DFT results

| Compound | Space group | Functional | Bulk modulus [GPa] | expt. |
|---|---|---|---|---|
| BaCaHg2Al2 | P-3m1 | BEEF-vdW | 38 | - |
| manganese | Fm3̄m, #225 | r2SCAN | 308 | Mn (I-43m): bulk modulus = 131 GPa (powder, X-ray diffraction in a diamond anvil cell to 42 GPa) |
| SnGeSTe | Pmn21 | rVV10 | 25 | - |
| ScAgZnAl | F-43m | LDA | 111 | - |